* (112̄0) C2 Si1 Zr1 surface (space group P6₃mc, No. 186), 6.6 Å thick: GGA-PBE electron affinity χ 2.80 eV
* (010) Ba1 F4 Zn1 surface (space group Cmc2₁, No. 36), 14.6 Å thick: r2SCAN+D3(BJ)-ATM electron affinity χ 2.14 eV
* In2AlPAs2 (space group Cm), (010) surface, 4.2 Å film: GGA-PBE electron affinity χ 3.57 eV
* CdZn4Te5 (space group I-4m2), (100) surface, 8.9 Å film: GGA-PBE electron affinity χ 3.61 eV
* gray antimony (Sb), (112̄0)-oriented surface, 6.6 Å thick: GGA-PBE electron affinity χ 4.38 eV
* (112̄0) As4 Ga5 P1 surface (space group R3m, No. 160), 7.9 Å thick: GGA-PBEsol electron affinity χ 4.09 eV
* (110) chalcopyrite AgGaS₂ surface (space group I4̄2d, No. 122), 8.2 Å thick: r²SCAN electron affinity χ 4.05 eV
* In2 N1 P1, (100)-oriented slab, around 8 Å in thickness, indices relative to the ordered structure's axes: GGA-PBEsol electron affinity χ 4.44 eV
* (001) Hf1 O4 Zr1 surface (space group P2₁, No. 4), 10.5 Å thick: PW91 electron affinity χ 1.60 eV
* Bi2 Sb2 Se1 Te5 (space group Pm, No. 6), 2D sheet, 2-layer: PBE+D3(BJ) (remark: doubtful) electron affinity χ 4.52 eV
* (110) In1 P1 surface, 8.4 Å thick: PBEsol+D3 electron affinity χ 3.89 eV [experimental value: electron affinity 4.4 eV ((110) face, derived from the photoelectric threshold)]
* (112̄0) Al2 As1 Ga1 P2 surface (space group P3m1, No. 156), 3.9 Å thick: r²SCAN electron affinity χ 3.65 eV
* SnGeN2 (space group Ima2), (010) surface, 7.8 Å film: GGA-PBEsol electron affinity χ 3.59 eV
* (100) Ag1 O1 P1 Th1 surface (space group P4/nmm, No. 129), 9.9 Å thick: r²SCAN electron affinity χ 3.09 eV
* (010) O5 Ta2 surface (space group Cmmm, No. 65), 13.0 Å thick: BLYP electron affinity χ 4.23 eV [experimental value: O5 Ta2 (phase not stated): electron affinity 3.3 eV]
* SnGeO4 (space group Cmmm), (010) surface, 13.1 Å film: PBE0@PBE electron affinity χ 5.96 eV